Computed values

| Compound | Space group | Case | measured | Functional | Remark | Result |
|---|---|---|---|---|---|---|
| CuCrO2 | No. 63 | under an applied pressure of 3 GPa | - | AM05+U | - | magnetization M 0.00 Bohr magnetons per atom |
| MgAlGaSnAs4 | I-4 | at 2 GPa | - | HSE06 | - | V/N 24.4 Å³ per atom |
| Pd3Cu2Ge | No. 65 | -3% strain applied along the [010] axis | - | AM05 | - | average DOS within approximately ±0.2 eV of the Fermi level 0.254 states/eV per atom; strain energy per atom 4.184 meV per atom; uniaxial stress σ (positive in tension) -3.367 GPa |
| Ba2BeN2 | No. 139 | +1.5% strain applied along the [100] axis | - | r2SCAN | - | unit cell dimension c 12.10 angstrom; calculated density 5.019 g/cc; mean NN distance 1.999 angstrom; minimum distance from N to its nearest neighbors 1.544 angstrom; maximum first-shell bond length around nitrogen 1.544 angstrom; mean strain normal to the load axis -0.315 % |
| TiRu3 | No. 194 | - | - | LDA | - | average DOS within approximately ±0.2 eV of the Fermi level 1.153 states/eV per atom |
| CsZnP | No. 187 | - | - | LAK | - | heat of formation -0.57 eV atom⁻¹ |
| RhPt3 | No. 221 | - | - | LDA | doubtful | Fermi velocity averaged over the Fermi surface 3.291 10⁵ m/s |
| ordered Si0.625Ge0.375 | No. 8 | - | - | LDA | doubtful: it includes the strain energy of another functional's geometry | heat of formation 0.03 eV atom⁻¹ |
| Ti5Nb | P-62m | - | - | r2SCAN | - | calculated density 5.252 g/cc; mean NN distance 2.899 angstrom; a-axis length 5.075 angstrom; unit cell dimension c 4.710 angstrom; Nb-site bond length averaged over the 12 nearest neighbours 2.915 angstrom |
| Fr4ZnAs2 | No. 166 | - | - | SCAN | - | calculated electronic band gap 0.46 eV |
| ScRhNiHg | No. 216 | - | - | PBEsol | - | heat of formation -0.43 eV atom⁻¹ |
| ordered Zr2BSn0.5Ge0.5 | No. 187 | - | - | PBEsol | - | heat of formation -0.64 eV atom⁻¹ |
| MgZn2O3 | No. 71 | - | MgZn2O3 (alloy, P63mc): band gap 3.99 eV (film, optical transmission) | r²SCAN0 | - | calculated lowest direct band-gap energy E_dir 5.436 eV |
| InGaB2N4 | I-42m | at 4.5 GPa | - | HLE17 | - | calculated lowest direct band-gap energy E_dir 2.382 eV |
| Cs2MgH4 | No. 139 | -0.8% strain applied along the [100] axis | - | r2SCAN | - | lowest ω_opt(Γ) (< 0 if imaginary) 61.55 1/cm |
| AsSeCl | No. 11 | - | - | optB88-vdW | without LO-TO splitting | highest phonon wavenumber at q = 0 (without LO–TO splitting) 260 1/cm |
| FeRhNi | No. 107 | - | - | LDA | - | magnetization M 1.05 Bohr magnetons per atom |
| Cs2TeCl4Br2 | No. 139 | - | - | WC | - | elastic constant C13 8.76 GPa; elastic constant C33 18.71 GPa; elastic constant C44 8.48 GPa; polycrystalline Poisson's ratio ν (Hill average) 0.251; polycrystalline longitudinal elastic wave velocity v_l 2.368 km/s; v_t (polycrystal) 1.365 km/s |
| ZrNbRe2 | No. 123 | [100]–[001] shear strain: +2.25% | - | HSEsol | - | lowest ω_opt(Γ) (< 0 if imaginary) 129.9 1/cm |
| Mg2BiS | R-3m | - | - | AM05 | - | heat of formation -0.74 eV atom⁻¹ |
| HfTiBS | No. 186 | - | - | rev-vdW-DF2 | - | calculated electronic band gap 0.00 eV |
| ordered In0.5Al0.5P0.5Sb0.5 | No. 25 | same cell size and shape as InGaPSb | - | HSE06 | - | lowest ω_opt(Γ) (< 0 if imaginary) 37.79 1/cm |
| Ba2AlBiO6 | Fm-3m | - | - | SevenNet-0 (machine-learned potential) | without LO-TO splitting | highest phonon wavenumber at q = 0 (without LO–TO splitting) 565 1/cm |
| In3NPAs | No. 156 | under an applied pressure of 1 GPa | - | SCAN | - | average DOS within approximately ±0.2 eV of the Fermi level 0.102 states/eV per atom |
| ordered ZnSe0.75Te0.25 | No. 8 | - | - | PET-MAD-S 1.6 (machine-learned potential) | - | Θ_D (elastic) 258.8 K |
| YNi4Ge | No. 65 | - | - | HSE06 | - | lowest ω_opt(Γ) (< 0 if imaginary) 97.68 1/cm |
| BaCa2As2 | No. 164 | same cell size and shape as BaCa2P2 | - | HSE06 | - | calculated lowest direct band-gap energy E_dir 2.158 eV |
| NiCuAs2 | P-3m1 | - | - | PET-OMat-S (machine-learned potential) | - | incompressibility 110 GPa |
| Sb3GaSe3STe2 | No. 8 | - | - | PET-OMAD-S+D3(BJ) (machine-learned potential) | - | incompressibility 22 GPa |
| ordered K1.5Rb0.5CuSb | No. 6 | - | - | LDA | - | calculated electronic band gap 0.90 eV |
| La2CdAl7 | No. 99 | - | - | PBEsol | - | arithmetic mean of the Voigt and Reuss shear moduli 30.86 GPa; VRH-averaged elastic modulus E 81.09 GPa; elastic constant C11 94.29 GPa; elastic constant C12 51.02 GPa; elastic constant C13 63.92 GPa; elastic constant C33 116.4 GPa |
| Li6SbO5I | No. 216 | - | - | PBEsol | - | static k value 9.5 |